1. ordered YTe0.5Se0.5 (space group P4mm): MACE-MPA-0 (machine-learned potential) volume 27.0 Å³/atom
2. CdGaSbS (space group R3m), -2.4% biaxial strain in the (11-20) plane: PET-MAD-S 1.6 (machine-learned potential) volume 26.3 Å³/atom
3. Ta3Al2 (space group P4/mbm): EAM (force field) volume 17.5 Å³/atom
4. InGaAl2Sb4 (space group P-4m2), P = 2 GPa: LAK volume 31.1 Å³/atom
5. Ga7Sb5As2 (space group R3m), P = 2 GPa: PET-OMAD-S+D3(BJ) (machine-learned potential) volume 25.1 Å³/atom
6. ordered Sn0.2Si0.4Ge0.4 (space group Cm): GFN1-xTB (tight binding) volume 24.6 Å³/atom
7. ordered BaS0.5Te0.5 (space group P4/mmm): PET-OMat-S+D3(BJ) (machine-learned potential) volume 38.0 Å³/atom
8. ordered Al0.5In0.5Pt (space group Pmm2): PET-OMat-S (machine-learned potential) volume 18.9 Å³/atom
9. Ag2HgSiSe4 (space group I-42m): r2SCAN volume 25.9 Å³/atom
10. Na2LiBrI2 (space group Cmcm): PBEsol volume 28.4 Å³/atom
11. Ba2Ga2O5 (space group C2/m): r2SCAN volume 15.0 Å³/atom
12. InGa3P2As2 (space group Amm2): r2SCAN volume 22.8 Å³/atom
13. VRuPt2 (space group P4/mmm): r2SCAN (remark: doubtful) volume 14.2 Å³/atom
14. TaPd2Ni (space group P4/mmm): PBEsol volume 14.1 Å³/atom
15. alpha-cristobalite-like CO2 (space group P41212): r2SCAN volume 7.5 Å³/atom [experimental value: CO2 (Pa-3): volume = 14.82 Å³/atom (150 K, diffraction)]
16. lithium aluminum diselenide (LiAlSe2) (space group I4/mcm): LDA volume 19.8 Å³/atom